Computed values

SevenNet-l3i5 (machine-learned potential) run on SnFe4Ti2C [P4/mmm] (remark: doubtful: it relaxed to a cell whose proportions differ from the given one's by over 8%) finished: formation energy = 0.13 eV/atom
PBE+D3(BJ) run on RbAgBr2 [P-3m1] finished: formation energy = -1.17 eV/atom
PET-OMAD-S (machine-learned potential) run on NbSi3C2Ge2 [Cmm2] finished: formation energy = 0.25 eV/atom
PET-OMat-S (machine-learned potential) run on BaMnPBi [I4/mmm] finished: formation energy = -0.55 eV/atom
SevenNet-l3i5 (machine-learned potential) run on K2CuAsCl6 [Fm-3m] finished: formation energy = -1.17 eV/atom
r2SCAN meta-GGA run on CoTiSi [P-62m] (remark: doubtful: it includes the strain energy of another functional's geometry) finished: formation energy = -0.74 eV/atom
r2SCAN meta-GGA run on NbMnCa2O6 [P4/mmm] (remark: doubtful: it includes the strain energy of another functional's geometry) finished: formation energy = -2.94 eV/atom
r²SCAN+D3(BJ) run on Sb2AlP2As [Cm] (remark: doubtful: it includes the strain energy of another functional's geometry) finished: formation energy = 0.00 eV/atom
PBE+U run on VAlLiO4 [Imma] finished: formation energy = -2.82 eV/atom
DFT (PBE) run on SnZrSr2O6 [Amm2] finished: formation energy = -2.74 eV/atom
AM05 run on BeNaAs [P6_3/mmc], initial structure: P63/mmc finished: formation energy = -0.33 eV/atom
PBE+D3(BJ) run on Na6CS [P-6m2] (remark: doubtful: it includes the strain energy of another functional's geometry) finished: formation energy = 0.10 eV/atom
MACE-MPA-0 (machine-learned potential) run on TaTiC [R3m] finished: formation energy = -0.62 eV/atom
DFT (PBE) run on SrEuS2 [P4/mmm] finished: formation energy = -2.16 eV/atom
SevenNet-0 (machine-learned potential) run on CrWSiN [Pmm2] (remark: doubtful: it relaxed to a cell whose proportions differ from the given one's by over 8%) finished: formation energy = -0.21 eV/atom
DFT (PBEsol) run on Mn6ZnSnC2 [P4/mmm] finished: formation energy = -0.08 eV/atom
r2SCAN meta-GGA run on LiBiTi2O6 [P4/mmm] finished: formation energy = -2.55 eV/atom
DFT (PBE) run on Al5GaN6 [R3] finished: formation energy = -1.25 eV/atom
rev-vdW-DF2 run on GaB5N3P3 [P-6m2] finished: formation energy = 0.14 eV/atom
DFT (PBEsol) run on Al2Ga2N3P [Pm] finished: formation energy = -0.71 eV/atom
PBE+D3(BJ) run on Bi2SeTe2 [Cm] finished: formation energy = -0.21 eV/atom; vs observed: Bi2SeTe2 (R-3m): formation enthalpy = -101.6 kJ/mol (powder, 298 K, EMF of concentration cells)
PET-OMat-S (machine-learned potential) run on Al3In [Cmmm] (remark: doubtful: it relaxed to a cell whose proportions differ from the given one's by over 8%) finished: formation energy = 0.15 eV/atom
PET-OMat-S (machine-learned potential) run on In2Sc6CN [Fm-3m] finished: formation energy = -0.93 eV/atom
PET-MAD-S 1.6 (machine-learned potential) run on Al5CuW2 [P4/mmm] finished: formation energy = -0.16 eV/atom